Computed values

monoclinic S (C2/c) by HSE06+D3 → volume 28.0 Å³ per atom; vs measured: S (Fddd): volume = 25.76 Å³/atom (298 K, diffraction)
tetragonal NpOs2Si2 (I4/mmm) by r2SCAN (remark: doubtful) → bulk modulus K 174 GPa
tetragonal InGa2AlSb4 (P-42m) by HSE06 → E_f -0.24 eV per atom
orthorhombic KHg2Cl5 (Immm) by PBEsol → conduction-band effective mass 0.28 m₀
tetragonal BaCdO2 (P4/nmm) by r2SCAN → absorption edge at α = 10 μm⁻¹ 3.231 eV, reflectivity R(λ = 589 nm) 14.94 %, n(589 nm) 2.260, optical extinction coefficient at a wavelength of 589 nm 0.002, n(193 nm) 2.162, optical extinction coefficient at a wavelength of 193 nm 1.211
cubic NbRh2Zn (Fm-3m) by RPA@r2SCAN → E_f -0.51 eV per atom
Zn2Ge2PAs3 (Amm2) by HSE06 (remark: doubtful: it includes the strain energy of another functional's geometry) → total-energy difference E − E(ordered C2) 79.95 meV atom⁻¹
Sc2ZrPd (P4/mmm), -1% biaxial strain in the (001) plane by LDA → mean Fermi velocity ⟨vF⟩ 2.882 10⁵ m/s
Nb5In3 (Cmmm) by PET-OMAD-S (machine-learned potential) → Voigt–Reuss–Hill shear modulus 52.76 GPa, E_VRH 140.7 GPa, Poisson's ratio (Hill) 0.334, longitudinal wave speed cL in a polycrystal 4.846 km/s, aggregate shear-wave velocity VS 2.421 km/s, Debye temperature derived from elastic moduli 304.9 K
PdS2Cl6 (P-1) by rev-vdW-DF2 → volume 25.0 Å³ per atom
cubic MnAg2Sn (Fm-3m), constrained to the MnPd2Sn lattice by MS2 → magnetization M 1.04 μB/atom
tetragonal Ag3PS4 (I-42m) by r2SCAN → volume 21.6 Å³ per atom; vs measured: Ag3PS4 (Pmn21): volume = 21.32 Å³/atom (diffraction)